DFT results

ordered Sr0.5Ca0.5F2 (P21/m, monoclinic) by DFT-r2SCAN → calculated VBM–CBM gap 8.35 eV
Pd2CsP2 (C2/m, monoclinic) by r²SCAN+rVV10 → calculated VBM–CBM gap 0.00 eV
ordered In0.5Al0.5P (Pmc21, orthorhombic) by HSEsol → calculated VBM–CBM gap 2.13 eV; vs measured: In0.5Al0.5P (alloy, F-43m): smallest direct gap 2.69 eV (film, 5 K)
RbHSe·H2O (Cmc21, orthorhombic) by DFT-HSE06 → calculated VBM–CBM gap 4.14 eV
MgSiPoTe4 (I-4, tetragonal) by DFT-HSE06 → calculated VBM–CBM gap 1.81 eV
Bi4BrCl3 (Cm) by DFT-HSE06 → calculated VBM–CBM gap 1.06 eV
Fe2ZrSiB (Cmcm, orthorhombic) by DFT-r2SCAN → calculated VBM–CBM gap 0.00 eV
BiLa3Se3 (P4/nmm, tetragonal) by DFT-HSE06 → calculated VBM–CBM gap 0.00 eV
Fe3Te (Immm, orthorhombic) by r²SCAN+rVV10 → calculated VBM–CBM gap 0.00 eV
NiGeS (Pca21) by DFT-HSE06 → calculated VBM–CBM gap 0.39 eV
Y3SiTe6 (P2/m) by DFT-HSE06 → calculated VBM–CBM gap 1.16 eV
Cs2SnAs2 (Ibam) by DFT-HSE06 → calculated VBM–CBM gap 1.57 eV
CoVO5As (C2/c, monoclinic) by DFT-HSE06 → calculated VBM–CBM gap 2.62 eV
LiBi3O6 (R-3) by DFT-HSE06 → calculated VBM–CBM gap 3.11 eV
VSe2 (P-3m1) by DFT-PBE → calculated VBM–CBM gap 0.00 eV
ThCdBr6 (P-31c, trigonal) by DFT-HSE06 → calculated VBM–CBM gap 4.69 eV
FeF3 (R3, rhombohedral) by r²SCAN+U → calculated VBM–CBM gap 3.97 eV
BeCs2SiO4 (Imm2, orthorhombic) by r²SCAN+rVV10 → calculated VBM–CBM gap 5.38 eV
Sn2LiNaS5 (C2221, orthorhombic) by DFT-HSE06 → calculated VBM–CBM gap 2.94 eV
BeMgI4 (P-42c, tetragonal) by DFT-HSE06 → calculated VBM–CBM gap 4.58 eV
MnLiSe2 (P3m1, trigonal) by DFT-r2SCAN → calculated VBM–CBM gap 0.00 eV
SnTl4S4 (P-421c, tetragonal) by DFT-r2SCAN → calculated VBM–CBM gap 1.54 eV; vs measured: SnTl4S4 (monoclinic): band gap 2.0 eV
Au2BaSiS4 (I222, orthorhombic) by DFT-HSE06 → calculated VBM–CBM gap 1.68 eV
Li2CsSb (Fm-3m, cubic) by DFT-HSE06 → calculated VBM–CBM gap 1.23 eV
CoPS (Pca21, orthorhombic) by DFT-HSE06 → calculated VBM–CBM gap 2.13 eV; vs measured: CoPS (pyrite-type derivative, tetragonal): band gap 0.4 eV (298 K)
gamma-BeNa2F4 by DFT-HSE06 → calculated VBM–CBM gap 9.26 eV
LuTa4B4 (Immm) by DFT-PBE → calculated VBM–CBM gap 0.00 eV
ErS2 (I4/mcm, tetragonal) by DFT-HSE06 (remark: 4f levels left out) → calculated VBM–CBM gap 0.00 eV
SrCo3P4O14 (P21/c, monoclinic) by r²SCAN+U → calculated VBM–CBM gap 3.62 eV
MgTlBi (Pnma) by r²SCAN+rVV10 → calculated VBM–CBM gap 0.25 eV
LaRb3F6 (P21/c, monoclinic) by GW (G0W0 from r²SCAN) → calculated VBM–CBM gap 10.02 eV
PdRhAs (P-62m, hexagonal) by DFT-r2SCAN → calculated VBM–CBM gap 0.00 eV